First-principles data

With revM06, we obtain for RbScS2 [P63/mmc] a calculated smallest direct gap of 5.067 eV.
Calculations on ordered Ga0.625Al0.375N [Amm2] with DFT-PBEsol yield a calculated smallest direct gap of 2.450 eV.
Calculations on phosphorus trifluoride [Ama2] (at 4 GPa) with HSE06+D3 yield a calculated smallest direct gap of 7.441 eV.
Calculations on SrTlO6I [P312] (-3% uniaxial strain along [1-100]) with DD-r2SCANH yield a calculated smallest direct gap of 4.673 eV.
Calculations on ZrGa2F8 [C2/m] (on the lattice of TiGa2F8) with DFT-HSE06 yield a calculated smallest direct gap of 5.314 eV and a hole mass (harmonic mean over directions) of 1.826 m_e.
With HSE06+D3, we obtain for β-arsenic telluride (+2.4% uniaxial strain along [0001]) a calculated smallest direct gap of 0.560 eV. As measured, unstrained As2Te3 (alpha, monoclinic, C2/m) has a band gap of 0.46 eV.
Calculations on Ba2GaTaO6 [Fm-3m] with LDA+U yield a calculated smallest direct gap of 3.943 eV.
With DFT-HSE06, we obtain for Al7AsSb6 [I-4m2] a calculated smallest direct gap of 1.562 eV, a shear modulus (Hill average) of 34.00 GPa, a Young's modulus (Hill average) of 85.42 GPa, an elastic constant C11 of 109.6 GPa, an elastic constant C12 of 23.45 GPa and an elastic constant C13 of 42.39 GPa.